Simulation summary

* AlCoIrTi (#99): SevenNet-0 (machine-learned potential) ΔH_f -0.77 eV atom⁻¹
* NaCl-type caesium bromide: GW (G₀W₀@PBE) calculated lowest direct band-gap energy E_dir 6.882 eV; vs experiment: CsBr (Pm-3m): band gap = 7.3 eV
* tungsten(VI) sulfide (WS3) (#129), under 4.5 GPa: GFN1-xTB (tight binding) (remark: doubtful: it relaxed to a cell whose proportions differ from the given one's by over 8%) atomic volume 24.6 Å³ per atom
* wurtzite gallium mononitride: LAK calculated lowest direct band-gap energy E_dir 2.509 eV; vs experiment: band gap = 3.34 eV
* As2BIn (#115), biaxially strained by +4.5% in the (001) plane, cell otherwise fixed: DFT-r2SCAN frequency of the lowest Γ-point optical mode (negative values denote imaginary frequencies) 90.46 1/cm
* Al2CaMg2 (#8), same cell size and shape as BaMg2Al2: DFT-PBE calculated bandgap energy 0.00 eV
* O9Pb3Ti2Zr (#123): DFT-PBE effective mass of electrons 0.74 m0
* O3Se3Sr2Zr2 (#47): SevenNet-0 (machine-learned potential) ΔH_f -2.15 eV atom⁻¹